DFT results

At the HSE06 level, CaCdPH (P63mc) shows a theoretical direct band gap of 2.322 eV.
At the PBEsol level, NbRuMo2 (Imm2) shows a compression modulus of 263 GPa.
At the TASK level, TeSO6 (R-3) shows a hole eff. mass (directional harmonic avg.) of 2.375 mₑ.
According to PBEsol, BaPtAl2 (R-3m) has a min. optical phonon freq. at Γ (imag. as negative) of 66.01 cm-1, an ab-plane electron-phonon resistivity at room temperature of 29.50 μΩ-cm, a c-axis electron-phonon resistivity at room temperature of 147.6 μΩ-cm, an electron-phonon interaction constant lambda of 0.842 and a mean free path le of conduction electrons at room temperature of 3.545 nm.
According to r²SCAN+rVV10, ZrSn3TeSe7 (Pm) has a volume of 27.5 Å3/atom.
At the r2SCAN level, TaCo2Al (Fm-3m) (-0.75% biaxial strain in the (001) plane) shows a magnetization M of 0.50 Bohr magnetons per atom. When unstrained TaCo2Al (Fm-3m) is measured, the saturation moment per atom is 0.375 μB.
At the r²SCAN+D3(BJ)-ATM level, ordered Mg0.5Cd0.5Se (Cm) (remark: doubtful: it includes the strain energy of another functional's geometry) shows a formation enthalpy of -1.10 eV atom⁻¹.
At the PBEsol level, TaNi2 (Immm) (remark: without LO-TO splitting) shows a highest-frequency Γ mode without LO–TO splitting of 256 cm-1.
According to r2SCAN, ordered Ta0.5Nb0.5 (Fd-3m) has an a of 6.607 Å, a ρ of 12.62 g/cm^3 and an average nearest-neighbour interatomic distance of 2.861 Å.
According to HSE06, ordered Ta0.5Nb0.5N (Pmm2) has a theoretical direct band gap of 1.264 eV.
According to HSE06, LaLuScAu3 (I4/mmm) has a volume of 22.6 Å3/atom.
At the r²SCAN+SOC level, ordered In0.5Al0.5P0.75As0.25 (Cmm2) shows a volume of 23.6 Å3/atom.
At the r2SCAN level, Mg3BAsO3 (P63/mmc) shows a hole eff. mass (directional harmonic avg.) of 0.279 mₑ.
At the r²SCAN-L level, rocksalt zirconium nitride (under biaxial strain of -0.8% in the (111) plane) shows a volume of 12.0 Å3/atom. As measured, unstrained ZrN (Fm-3m) has a volume of 11.99 Å³/atom (diffraction).
At the AM05 level, Au2SnIn (Fm-3m) shows a theoretical Eg of 0.00 eV.
According to PBEsol, Na2TlPS4 (I-42m) has a volume of 24.2 Å3/atom.
At the HSE06 level, hexagonal gadolinium oxysulfide (P-3m1) shows a volume of 17.2 Å3/atom. As measured, Gd2O2S (P-3m1) has a volume of 17.15 Å³/atom (293 K, diffraction).
At the MACE-MPA-0 (machine-learned potential) level, LiMnSb (P4/nmm) (remark: not the ground state) shows a min. optical phonon freq. at Γ (imag. as negative) of 34.09 cm-1.
At the PET-MAD-S 1.6 (machine-learned potential) level, In2Al2N3As (Cm) shows a min. optical phonon freq. at Γ (imag. as negative) of 87.33 cm-1.
According to PBEsol, ordered Mg0.25Cd0.75S0.5Te0.5 (Amm2) has a compression modulus of 48 GPa.
According to LDA, ScCu2Sn3 (P6/mmm) has an average DOS within approximately ±0.2 eV of the Fermi level of 0.663 states/eV per atom, a stiffness matrix element C11 of 80.12 GPa, a stiffness matrix element C12 of 91.16 GPa, a stiffness matrix element C13 of 57.56 GPa, a stiffness matrix element C33 of 163.8 GPa and a stiffness matrix element C44 of -13.67 GPa.
At the r²SCAN+SOC level, Ge2SeTe (I-42d) shows an average DOS within approximately ±0.2 eV of the Fermi level of 0.416 states/eV per atom.
According to ωB97X, GaAl2N3 (I4/mmm) (under biaxial strain of -2.4% in the (001) plane) has a theoretical Eg of 8.89 eV. When GaAl2N3 (alloy, P63mc) is measured, the band gap is 4.87 eV (film, optical transmittance and reflectance).
At the HSEsol level, YScCu2O2S2 (P4mm) shows a theoretical direct band gap of 2.550 eV.
According to AM05, Ni3In2Te2 (R-3m) has an average DOS within approximately ±0.2 eV of the Fermi level of 0.526 states/eV per atom.
At the PBEsol level, ordered Mg0.5Zn0.5BeS2 (P-42m) shows a static k value of 8.0.
According to PET-MAD-S 1.6+D3(BJ) (machine-learned potential), ordered In0.25Al0.75As (R3m) has a volume of 23.9 Å3/atom.
According to r2SCAN, monoclinic H2CdO2 ((001)-plane biaxial strain: +3%, cell clamped out of plane) has a static k value of 7.6.
At the PET-MAD-S 1.6 (machine-learned potential) level, BeZn3STe3 (R3m) (remark: without LO-TO splitting) shows a highest-frequency Γ mode without LO–TO splitting of 434 cm-1.
According to r2SCAN, Sc3InN4 (Pmmm) (+2.4% biaxial strain in the (010) plane) has a min. optical phonon freq. at Γ (imag. as negative) of 109.9 cm-1.
According to MEAM (force field), L12 Ni3Co (Pm-3m) (+2.4% biaxial strain in the (001) plane) has a volume of 11.2 Å3/atom.
According to HSE06, Si4Ge3C (Cm) has an average DOS within approximately ±0.4 eV of the Fermi level of 0.030 states/eV per atom and an energy of mixing ΔE_mix (reference states: SiGe and SiC, both in space group C2/m) of 166.5 meV atom⁻¹.